{"compound": "PtSi", "space_group": "P4/nmm", "method": "RPBE", "remark": "doubtful: it includes the strain energy of another functional's geometry", "heat of formation [eV/atom]": -0.53, "expt.": "PtSi (Pnma): formation enthalpy -120 kJ/mol (298.15 K)"}
{"compound": "CuAlAs2P2", "space_group": "C2, #5", "method": "PBEsol", "computed minimum direct band gap [eV]": 1.099}
{"compound": "lead dibromide", "space_group": "P42/mnm, #136", "system": "-0.5% equibiaxial strain in (001)", "method": "PBEsol", "remark": "without LO-TO splitting", "ω_max(Γ) [cm-1]": 150}
{"compound": "manganese orthotellurate", "space_group": "R-3, #148", "system": "+2% equibiaxial strain in (0001)", "method": "PBE", "remark": "not the ground state", "maximum spin magnetic moment on a single atom [Bohr magnetons]": 4.466, "strain energy [meV per atom]": 5.314, "mean in-plane stress σ_∥ (positive = tensile) [GPa]": 3.582}
{"compound": "Sc2YInN4", "space_group": "Pmm2, #25", "method": "PW91", "heat of formation [eV/atom]": -1.32}
{"compound": "LaY2LuO6", "space_group": "Cm", "system": "+1.5% biaxial strain in the (100) plane, other dimensions held", "method": "PBE", "mean nearest-neighbor separation [Å]": 2.257, "shortest center-to-vertex distance in the O coordination polyhedron [Å]": 2.200, "first-shell O bond distance (max.) [Å]": 2.596}
{"compound": "CuInSe2", "space_group": "P-4m2", "system": "at 2 GPa", "method": "PBEsol", "volume [Å^3/atom]": 23.4, "expt.": "CuInSe2 (I-42d) at ambient pressure: volume 24.24 Å³/atom (diffraction)"}
{"compound": "h-scandium mononitride", "method": "B3LYP", "computed E_g [eV]": 1.93, "expt.": "ScN (Fm-3m): band gap 0.9 eV"}
{"compound": "ordered AlP0.8As0.2", "space_group": "I-4m2, #119", "method": "SevenNet-0 (machine-learned potential)", "lowest optical-branch frequency at the BZ center (negative for an imaginary mode) [cm-1]": 82.57}
{"compound": "Nb6Zn7", "space_group": "R-3m, #166", "system": "-4.5% equibiaxial strain in (0001)", "method": "LDA", "remark": "doubtful", "strain energy [meV per atom]": 71.46}
{"compound": "ScHfNi4", "space_group": "F-43m, #216", "method": "PET-OMat-S (machine-learned potential)", "volume [Å^3/atom]": 13.7}
{"compound": "Ni3Ag3Sn2", "space_group": "Pmm2, #25", "system": "-0.5% equibiaxial strain in (010)", "method": "PBEsol", "computed E_g [eV]": 0.00}
{"compound": "Ag3CuIn2Sn2", "space_group": "Pm", "method": "PET-OMat-S (machine-learned potential)", "volume [Å^3/atom]": 21.5}
{"compound": "ordered Cu3Sn0.5Ge0.5", "space_group": "Pmm2, #25", "method": "revPBE", "density of states N(E) averaged over approximately E_F ± 0.2 eV [states/eV per atom]": 0.273}
{"compound": "WMo2Si6", "space_group": "C222, #21", "system": "-2.4% [001] uniaxial strain, lateral dimensions fixed", "method": "PBE0", "computed E_g [eV]": 1.03}
{"compound": "TiTaCo6", "space_group": "P4/mmm", "system": "+1.5% uniaxial strain along [100]", "method": "PBEsol", "cell parameter along the c axis [Å]": 7.078, "D_calc [g/cc]": 10.62, "mean nearest-neighbor separation [Å]": 2.496, "shortest center-to-vertex distance in the Ta coordination polyhedron [Å]": 2.529, "first-shell Ta bond distance (max.) [Å]": 2.553, "strain averaged over the two transverse directions [%]": -0.506}
{"compound": "Cd2AsCl", "space_group": "R3m, #160", "system": "+2.4% biaxial strain parallel to (0001), zero out-of-plane strain", "method": "PBEsol", "remark": "without LO-TO splitting", "ω_max(Γ) [cm-1]": 199}
{"compound": "RbBe2BO3F2", "space_group": "R32, #155", "system": "-3.6% biaxial strain parallel to (0001), zero out-of-plane strain", "method": "PET-OMat-S+D3(BJ) (machine-learned potential)", "strain energy [meV per atom]": 30.69, "mean in-plane stress σ_∥ (positive = tensile) [GPa]": -11.71}
{"compound": "O3-type sodium cobalt oxide", "system": "at 10 gigapascals", "method": "MACE-MPA-0 (machine-learned potential)", "volume [Å^3/atom]": 9.2}
{"compound": "ordered Hf0.5Zr0.5Se2", "space_group": "P21/m, #11", "system": "-3% [100] uniaxial strain, lateral dimensions fixed", "method": "PBE", "directionally averaged hole effective mass (harmonic mean) [m₀]": 0.279, "strain energy [meV per atom]": 7.935, "uniaxial tensile stress (negative in compression) [GPa]": -3.550}
{"compound": "rock-salt lead(II) telluride", "system": "-1.2% uniaxial strain parallel to [001]", "method": "GW (G0W0 from PBE)", "computed E_g [eV]": 1.02, "expt.": "unstrained PbTe (Fm-3m): band gap 0.31 eV (direct)"}
{"compound": "ZnSiN2", "space_group": "P3m1", "system": "+2% uniaxial strain along [0001], other dimensions held", "method": "LDA", "electron effective mass [m₀]": 0.26}
{"compound": "Cs2Ge2Cl3Br3", "space_group": "Cm, #8", "system": "at 2 gigapascals", "method": "HSE06@PBE", "computed E_g [eV]": 0.62}
{"compound": "4H-germanium carbide", "system": "+1% equibiaxial strain in (0001)", "method": "HSE06", "computed minimum direct band gap [eV]": 4.077}